Computed values

According to r2SCAN, lead zinc tungstate in Fm-3m has a volume per atom of 13 A^3/atom.
According to PBEsol+U, a positive charge carrier (hole) in MgO subjected to +1% and +1% strains has a polaron binding energy of 0.343 eV, a migration barrier of 0.402 eV and a vertical trap depth of 1.96 eV.
According to r2SCAN, a (010)-oriented surface of BaPa2Ir3 in Cmcm has a work function φ of 2.2 eV.
According to HSE (33% exact exchange) with charged-cell correction, Be-doped (10^19 cm⁻³) GaP alloyed with 10% AlP and grown at 1000 °C with an anion share of 0.4 has an acceptor transition level relative to the VBM of 0.0452 eV.
At the PBE level, ScS2 in Immm shows a magnetic moment per atom of 0.0 Bohr magnetons per atom.
According to r2SCAN+rVV10, Hg2GeO4 in I41/a has a mass density of 8.78 g cm⁻³ and a cohesive energy (E_coh) of 3.43 eV atom⁻¹.
At the r2SCAN level, a (10-11)-oriented surface of V6C2N in P-31m shows an E_surf of 3.0 J m-2.
At the vdW-DF3-opt2 level, lead aluminate in Ama2 shows a volume per atom of 14 A^3/atom. As measured, it has a volume of 14.14 Å³/atom (diffraction).
According to r2SCAN, LiIr2Zn in P-3m1 has a mass density of 13.90 g cm⁻³, a signed distance to the hull of all other phases (positive above) of 97 meV/atom, a cohesive energy (E_coh) of 4.51 eV atom⁻¹ and a N(EF) of 0.66 per eV per atom.
At the r2SCAN level, Ca2Zn in I4/mmm shows a mass density of 2.67 g cm⁻³, a signed distance to the hull of all other phases (positive above) of 0 meV/atom, a cohesive energy (E_coh) of 2.06 eV atom⁻¹ and a N(EF) of 0.80 per eV per atom.
At the optB86b-vdW level, Nb2SeS3 in Pm shows a mass density of 4.98 g cm⁻³ and a N(EF) of 0.81 per eV per atom.
According to r2SCAN, ZnMo6S8 in P1 has an enthalpy of formation of -0.8 eV atom⁻¹.